Simulation summary

PET-OMat-S (machine-learned potential) predicts that cubic antiperovskite Cu₃AgN has an atomic volume of 12.2 Å3/atom.
DFT-LDA gives cubic perovskite CaZrO₃ (at p = 3 GPa) an atomic volume of 13.1 Å3/atom. In the lab, CaZrO3 (Pm-3m) at ambient pressure shows a volume of 12.99 Å³/atom (diffraction).
GGA-PBE predicts that the sodium lithium fluoride Na₂LiF₃ (P-3m1) has an atomic volume of 11.4 Å3/atom.
GGA-PBEsol gives CoNiSi4 (R-3m) (-1.5% uniaxial strain along [0001]) an atomic volume of 12.5 Å3/atom.
PET-OMat-S+D3(BJ) (machine-learned potential) gives LiSbS₂ (R-3m) an atomic volume of 19.5 Å3/atom.
GFN1-xTB (tight binding) gives PbC11 (P-6m2) an atomic volume of 12.1 Å3/atom.
MACE-MPA-0 (machine-learned potential) gives InScZnO4 (R3m) (at 4 GPa) an atomic volume of 12.7 Å3/atom.
GGA-PBEsol gives RbNaCO₃ (P3m1) (-1% strain applied along the [0001] axis) an atomic volume of 15.7 Å3/atom.
PET-OMat-S (machine-learned potential) gives the molybdenum phosphide MoP (P-6m2) (biaxial ε_∥ = +2.4%, (0001) plane) an atomic volume of 15.0 Å3/atom. Experimentally, unstrained MoP (P-6m2) has a volume of 14.35 Å³/atom (diffraction).
GGA-PBE gives the Sc-Nb-Fe compound ScNbFe₄ (P-6m2) (at p = 2.5 GPa) an atomic volume of 13.4 Å3/atom.
PET-MAD-S 1.6+D3(BJ) (machine-learned potential) predicts that α-AlF₃ has an atomic volume of 10.5 Å3/atom. When it is measured, the volume is 10.92 Å³/atom (diffraction).
PET-MAD-S 1.6 (machine-learned potential) predicts that In₃NPAs (P3m1) has an atomic volume of 22.9 Å3/atom.